We ran rev-vdW-DF2 on rhombohedral GeSc2SeTe3 in R3m and found that its mean atomic volume is 26.9 Å3/atom.
When orthorhombic InGaAsSb in Pmm2 (at 4.5 GPa) is calculated with PET-OMat-S (machine-learned potential), the mean atomic volume is 27.5 Å3/atom.
We ran CHGNet 0.3.0 (machine-learned potential) on orthorhombic WGeO4 in Pmn2_1 (remark: doubtful: it relaxed to a cell whose proportions differ from the given one's by over 8%) and found that its mean atomic volume is 11.1 Å3/atom.
We ran GGA-PBEsol on zinc-blende SiGe in F-43m and found that its mean atomic volume is 21.2 Å3/atom.
When WC-type NbN in P-6m2 (at 9 GPa) is calculated with rSCAN, the mean atomic volume is 10.8 Å3/atom. As measured, NbN (P-6m2) at ambient pressure has a volume of 10.44 Å³/atom (diffraction).
When MnAu3B2C2 in P-6m2 is calculated with MS2, the mean atomic volume is 12.3 Å3/atom.
We ran SevenNet-0 (machine-learned potential) on β-K2CO3 and found that its mean atomic volume is 16.4 Å3/atom. In experiments on K2CO3 (P21/c), the volume is 15.71 Å³/atom (diffraction).
When orthorhombic HfTiSi2 in Pmc2_1 (ε_[100] = +2.4%, uniaxial) is calculated with CHGNet 0.3.0 (machine-learned potential), the mean atomic volume is 16.2 Å3/atom.
We ran LDA on Sr2BiTaO6 in R-3 and found that its mean atomic volume is 14.4 Å3/atom.
We ran EAM (force field) on orthorhombic CoAg3 in Pmm2 and found that its mean atomic volume is 15.7 Å3/atom.
We ran GGA-PBE on trigonal HgZnSe2 in P3m1 ((0001) plane strained biaxially by +1.6%) and found that its mean atomic volume is 27.6 Å3/atom.
We ran MACE-MPA-0 (machine-learned potential) on La5ScO9 in Cm and found that its mean atomic volume is 16.2 Å3/atom.
We ran PET-MAD-S 1.6 (machine-learned potential) on CuAlNBr in I212121 (-0.8% biaxial strain in the (001) plane) and found that its mean atomic volume is 16.2 Å3/atom.
When rhombohedral PtSiCSn in R3m (at 4 GPa) is calculated with LDA, the mean atomic volume is 14.4 Å3/atom.
When AlB2-type LuB2 in P6/mmm is calculated with CHGNet 0.3.0 (machine-learned potential), the mean atomic volume is 11.2 Å3/atom. In the lab, it shows a volume of 11.26 Å³/atom (diffraction).
We ran GGA-PBE on Ag3In in Cmmm and found that its mean atomic volume is 19.8 Å3/atom. In experiments on Ag3In (Pm-3m), the volume is 17.79 Å³/atom (diffraction).
We ran MACE-MPA-0 (machine-learned potential) on tetragonal HfSnO4 in P4/mmm and found that its mean atomic volume is 11.0 Å3/atom.
When hexagonal TaS in P-6m2 is calculated with MACE-MPA-0 (machine-learned potential), the mean atomic volume is 15.4 Å3/atom.
We ran PET-OMat-S (machine-learned potential) on orthorhombic FePtPdNi in Pmmm ((010) plane strained biaxially by +1.2%) and found that its mean atomic volume is 13.7 Å3/atom.
When monoclinic Sn2Ge2SeTe3 in Cm (ε_[001] = -3%, uniaxial) is calculated with PET-MAD-S 1.6 (machine-learned potential), the mean atomic volume is 29.0 Å3/atom.
When rhombohedral NiZnO2 in R-3m is calculated with rev-vdW-DF2, the mean atomic volume is 11.6 Å3/atom.
When zinc-blende CdSe in F-43m (at 4 GPa) is calculated with GGA-PBE, the mean atomic volume is 27.5 Å3/atom. As measured, CdSe (P63mc) at ambient pressure has a volume of 28.05 Å³/atom (diffraction).
We ran r²SCAN on tetragonal SnO2 in P4_2/nmc (remark: doubtful) and found that its mean atomic volume is 11.4 Å3/atom. In experiments on SnO2 (P42/mnm), the volume is 11.91 Å³/atom (diffraction).
When rhombohedral ScInO3 in R3c is calculated with MACE-MPA-0+D3(BJ) (machine-learned potential), the mean atomic volume is 12.4 Å3/atom.